First-principles data

Within DFT-r2SCAN, MgZnPb2As4 in I-4 (remark: without LO-TO splitting) is found to have an ω_max(Γ) of 302 cm-1. Within DFT-r2SCAN, Cs2Y2S3Te in P3m1 (-4.5% biaxial strain in the (0001) plane, other dimensions held) (remark: without LO-TO splitting) is found to have an ω_max(Γ) of 318 cm-1. AuLi3 in Pm-3m was studied in MACE-MPA-0 (machine-learned potential) (remark: without LO-TO splitting), where its ω_max(Γ) equals 373 cm-1. K2AgRhH6 in P-3m1 (using the Rb2AgRhH6 cell parameters) was studied in DFT-r2SCAN (remark: without LO-TO splitting), where its ω_max(Γ) equals 1825 cm-1. Ta3Nb4 in I4/mmm (+0.75% biaxial strain parallel to (110)) was studied in PET-OMat-S (machine-learned potential) (remark: without LO-TO splitting), where its ω_max(Γ) equals 192 cm-1. Pt4InGa3Ge4 in P-43m was studied in DFT-PBEsol (remark: without LO-TO splitting), where its ω_max(Γ) equals 207 cm-1. Ga2GeS in R-3m (using the Sc2GeS cell parameters) was studied in DFT-HSE06 (remark: without LO-TO splitting), where its ω_max(Γ) equals 170 cm-1. Within N12, Ga2InAsSb2 in Imm2 (+1.5% axial strain in the [001] direction) (remark: without LO-TO splitting) is found to have an ω_max(Γ) of 227 cm-1. dolomite CaMgC2O6 in R-3 was studied in PET-OMat-S (machine-learned potential) (remark: without LO-TO splitting), where its ω_max(Γ) equals 1415 cm-1. Measurements on it find a highest zone-centre phonon of 1441 cm⁻¹ (295 K, Raman). Within DFT-HSE06, Mg2CdHgZn2Te6 in P2 (-1.2% biaxial strain parallel to (001)) (remark: without LO-TO splitting) is found to have an ω_max(Γ) of 272 cm-1. Within DFT-r2SCAN, NaYIn2Cl6 in R3 (using the NaScIn2Cl6 cell parameters) (remark: without LO-TO splitting) is found to have an ω_max(Γ) of 295 cm-1. CV2 in P-3m1 (+2.4% axial strain in the [11-20] direction) was studied in PET-MAD-S 1.6 (machine-learned potential) (remark: without LO-TO splitting), where its ω_max(Γ) equals 716 cm-1. Cu4SiGeSe6 in Cm was studied in PET-OMat-S (machine-learned potential) (remark: without LO-TO splitting), where its ω_max(Γ) equals 391 cm-1. Within MACE-MPA-0 (machine-learned potential), Ta3Pd in Pm-3n (remark: without LO-TO splitting) is found to have an ω_max(Γ) of 123 cm-1. K3SH in Pm-3m was studied in DFT-PBEsol (remark: without LO-TO splitting), where its ω_max(Γ) equals 832 cm-1. Within CAM-B3LYP, NaAlNH in P63mc (remark: without LO-TO splitting) is found to have an ω_max(Γ) of 1685 cm-1.